We ran PET-OMAD-S (machine-learned potential) on a neutral nitrogen vacancy ($\mathrm{V_{N}}$) (next to 3 Hf and 3 Ti) in trigonal HfZrTiN$_3$ (space group P3m1, trigonal) (24-atom supercell, referenced to the pure elements) and found that its energy of formation is 3.15 eV.

When tetragonal PdAg$_3$ (100) (space group I4/mmm, tetragonal) (4.1 Å thick film) is calculated with LDA (remark: doubtful: it includes the strain energy of another functional's geometry), the surface energy per unit area is 1.48 J m⁻².

We ran r2SCAN+D3(BJ) on a neutral Sb-on-Te antisite in SbTe2 (space group P-3m1) (27-atom cell) and found that its electronic DOS in a window of about ±0.4 eV centered on the Fermi energy is 0.509 states/eV per atom.

When a substitutional indium impurity at the germanium site ($\mathrm{In_{Ge}}$) in hexagonal Ge$_3$Si$_3$N$_8$ (space group P$\bar{6}$, hexagonal) (substituted fraction x = 1/6) is calculated with PBE+D3(BJ) (remark: doubtful: the moment doesn't fit the electron count, so bands are partly filled on this k-mesh), the net μ$_{spin}$ per cell is 0.691 μB and the largest local spin magnetic moment μ$_{spin}$ is 0.105 μB.

We ran SevenNet-l3i5+D3(BJ) (machine-learned potential) on monoclinic Bi$_4$Se$_5$S (space group Pm, monoclinic) and found that its modulus of rigidity (Hill average) is 15.10 GPa, its E$_{Hill}$ is 39.02 GPa and its ΔE$_{mix}$ vs. R$\bar{3}$m Bi$_2$Se$_3$ and R$\bar{3}$m Bi$_2$S$_3$ is 6.557 meV/atom.

We ran GGA-PBEsol on monoclinic BaN$_2$ (space group C2/c, monoclinic) and found that its cell length a is 7.059 angstrom, its b-axis lattice constant is 4.356 angstrom, its lattice parameter c is 7.169 angstrom, its ρ$_{calc}$ is 5.153 g/cm^3, its ⟨d$_{NN}$⟩ is 1.684 angstrom and its β angle of the conventional unit cell is 104.8 degrees. When BaN2 (C2/c) is measured, a = 7.175, b = 4.396, c = 7.239 Å (powder neutron diffraction, on the paper's own axes).

We ran MACE-MPA-0 (machine-learned potential) on trigonal Ba$_2$PbTi$_3$O$_9$ (space group P3m1, trigonal) and found that its ΔE$_f$ is -2.98 eV/atom.

When monoclinic RuCoNi (100) (space group P2$_1$/m, monoclinic) (8.7 Å thick film) is calculated with GGA-PBE (remark: doubtful: it includes the strain energy of another functional's geometry), the surface energy per unit area is 2.59 J m⁻².